When Li2BeSe2 (Ibam) is calculated with r2SCAN+rVV10, the lowest optical vibration is 92 cm⁻¹, the highest vibration at Γ, with the longitudinal shift is 516 cm⁻¹ and the total width of the hyperbolic ranges is 200 cm⁻¹. When tetragonal SrNi2As2 (I4/mmm) is calculated with r2SCAN, for the best-conducting or the mean polarisation (remark: above a zero of ε1 at 1.76 eV that is too damped to count), the energy of the lowest plasmon for the best-conducting or the mean polarisation is 15.60 eV. When orthorhombic ZnMnO2 (Pmc2_1) is calculated with r2SCAN+U, the energy of formation is -1.83 eV/atom. When tetragonal HgPb5Bi2 (I4/mmm) is calculated with DFT (r2SCAN), the net moment is 0.00 μB/atom. We ran DFT (r2SCAN) on Mg2Pt (Fm-3m) and found that its energy of formation is -0.66 eV/atom. Measurements on Mg2Pt (I4/mcm) find a formation enthalpy of -195.6 kJ/mol (powder, 298 K, solution calorimetry in tin). When pyrochlore Y2Ge2O7 (Fd-3m) is calculated with DFT (r2SCAN), the volume is 11.1 Å³/atom. As measured, Y2Ge2O7 (P41212) has a volume of 13.02 Å³/atom (diffraction). When orthorhombic Li3MgZn2Sb3 (Imm2) is calculated with hybrid DFT (HSE06), the energy of formation is -0.52 eV/atom. When YZn5 (P6/mmm) is calculated with PBEsol with the coupling to phonons, the Sommerfeld coefficient γ is 6.38 mJ/(mol K²). We ran DFT (r2SCAN) on orthorhombic PbHfF6 (Cmme) (remark: without LO-TO splitting) and found that its top optical phonon is 571 cm-1. When KNdGeS4 (P21) is calculated with DFT (r2SCAN), the volume is 26.6 Å³/atom. We ran DFT (r2SCAN) on praseodymium gallium garnet (Pr3Ga5O12) and found that its volume is 12.5 Å³/atom. When cubic BiPtS (P2_13) is calculated with DFT (r2SCAN), the width of the hyperbolic range of photon energy is 0.00 eV, the chroma C* is 3, the lightness L* is 74, the redness a* is 0.00, the yellowness b* is 3 and the least plasma energy over polarisations is 2.94 eV. We ran DFT (r2SCAN) on orthorhombic SrPdHg2 (Cmcm) and found that its share of sunlight that a flat surface absorbs is 36 %, its plasmonic quality −ε1/ε2 at 532 nm is 0.61, its reflectance at 532 nm is 61 %, its transmittance of daylight through a film 10 nm thick is 31 % and its contrast of the reflectance between polarisations at 532 nm is 8 points. We ran r2SCAN+rVV10 with independent particles and HSE06's gap, where absorption reaches 1 per μm on monoclinic NaSbS2 (C2/c) (gap: HSE06, wavelength: 589, thickness: 500) (remark: 0.33 eV above the gap) and found that its photon energy at which absorption reaches 1 per μm is 1.71 eV. We ran DFT (r2SCAN) on trigonal ThAuGe (P3m1) and found that its resistivity at 300 K of a square wire 8 nm wide in r2SCAN is 84.2 μΩ cm. We ran rev-vdW-DF2 on orthorhombic PdPtI8 (Pmmm) and found that its volume is 33.5 Å³/atom. When TcO3F (P21/c) is calculated with hybrid DFT (HSE06), the calculated least direct gap is 4.33 eV. When trigonal Li2GeF6 (P-31m) is calculated with the Bethe-Salpeter equation (on r2SCAN's bands), the binding energy of the lowest singlet exciton by the Bethe-Salpeter equation is 2.739 eV, the height of the first bright exciton above the lowest singlet is 427 meV, the total oscillator strength of the first bright exciton is 1.16 per nm³ and the height of the lowest singlet exciton above the lowest triplet is 396.3 meV. When orthorhombic YOBr3 (Cmc2_1) is calculated with r2SCAN+rVV10, the net moment is 0.00 μB/atom. We ran DFT (r2SCAN) on tetragonal Be4B (P4/nmm) and found that its calculated band gap is 0.00 eV. We ran r2SCANh on BaAs2Te2S2 (P-1) and found that its calculated band gap is 0.71 eV. We ran DFT (r2SCAN) on orthorhombic BeTiO3 (Pmc2_1) and found that its largest coupling of a longitudinal thickness vibration is 2.6 %, its largest longitudinal piezoelectric strain coefficient is 4.1 pC/N, its largest longitudinal piezoelectric stress coefficient is 0.55 C/m², its largest transverse coefficient e31,f of a clamped film is 0.27 C/m², its largest longitudinal piezoelectric voltage coefficient is 58.1 mV m/N and its largest harvesting figure e31,f²/ε is 1.1 GPa. When orthorhombic TlAgHgTe2 (Pnma) is calculated with DFT (r2SCAN), the energy of formation is -0.23 eV/atom. We ran PBEsol with the coupling to phonons on SrAu2GaSi (P4/nmm) and found that its Sommerfeld coefficient γ is 7.80 mJ/(mol K²).